tetragonal K2OsCl5Br (I4mm, #107) by SevenNet-l3i5 (machine-learned potential) → lowest Γ-point phonon frequency excluding acoustic modes (imaginary reported as negative) -30.41 cm-1
tetragonal RhIrAl2 (P4/mmm, #123) by SevenNet-0 (machine-learned potential) → lowest Γ-point phonon frequency excluding acoustic modes (imaginary reported as negative) 85.49 cm-1
orthorhombic bismuth antimonate (Cmmm, #65) by TPSS (remark: doubtful: it includes the strain energy of another functional's geometry) → ΔE_f -1.34 eV per atom
cubic Ru3HgC (Pm-3m, #221) by LDA (VWN) → near-Fermi-level density of states (DOS, window half-width ≈ 0.2 eV) 1.355 states/eV per atom, highest spin magnetic moment among all atomic sites 0.000 Bohr magnetons
tetragonal hafnium(IV) oxide (P42/nmc, #137) by GGA-PBEsol (remark: doubtful) → Hill-averaged shear modulus G_H 77.92 GPa, polycrystalline Young's modulus (Hill) 207.7 GPa, elastic constant C11 402.3 GPa, elastic constant C12 244.9 GPa, elastic constant C13 70.79 GPa, elastic constant C33 341.4 GPa; vs observed: HfO2 (P21/c): shear modulus 109.2 GPa (powder, sonic resonance at room temperature); HfO2 (phase not stated): Young's modulus 220 GPa
tetragonal RbAgS (P4/nmm, #129) by PBEsol+D3(BJ) → directionally averaged hole effective mass (harmonic mean) 0.783 m₀, Hill-averaged shear modulus G_H 17.63 GPa, polycrystalline Young's modulus (Hill) 46.34 GPa, elastic constant C11 71.14 GPa, elastic constant C12 20.05 GPa
orthorhombic Mg3PAs (Pmm2, #25) by GGA-PBEsol (remark: without LO-TO splitting) → ω_max(Γ) 364 cm-1
TiSiO4 (F-43m) by HSE → calculated minimum vertical band gap 6.153 eV
wurtzite aluminum monophosphide (P63mc, #186) by GGA-PBEsol → density 2.351 g/cm³, ⟨d_NN⟩ 2.367 angstrom, lattice parameter a 3.862 angstrom, cell parameter along the c axis 6.339 angstrom, average distance from the P site to its 4 nearest neighbors 2.369 angstrom; vs observed: AlP (F-43m): density 2.42 g/cm³
tetragonal La2Sb (I4/mmm, #139) by r²SCAN → bulk modulus K 54 GPa
orthorhombic scandium orthotantalate (Cmc21, #36), +0.8% (100) biaxial strain by GGA-PBE → strain energy per atom 0.803 meV atom⁻¹, average in-plane stress (σ_xx + σ_yy)/2 (tensile > 0) 1.639 GPa
1T-molybdenum(IV) telluride by r2SCAN+rVV10 (remark: doubtful: it includes the strain energy of another functional's geometry) → relative energy E_rel (reference: P21/m structure) 174.9 meV atom⁻¹
TiS2 (P-3m1), +1% biaxial strain in the (0001) plane by GFN1-xTB (tight binding) (remark: doubtful: it relaxed to a cell whose proportions differ from the given one's by over 8%; without LO-TO splitting) → ω_max(Γ) 309 cm-1
tetragonal Pb2SeTe (P4mm, #99), -1% [001] uniaxial strain by GFN1-xTB (tight binding) → lowest Γ-point phonon frequency excluding acoustic modes (imaginary reported as negative) -32.27 cm-1
Ni2P (P-62m) by GGA-PBEsol → near-Fermi-level density of states (DOS, window half-width ≈ 0.2 eV) 0.637 states/eV per atom
MgS (P63mc), +2% biaxial strain in the (0001) plane, other dimensions held by DFT-LDA → electron effective mass 0.24 m₀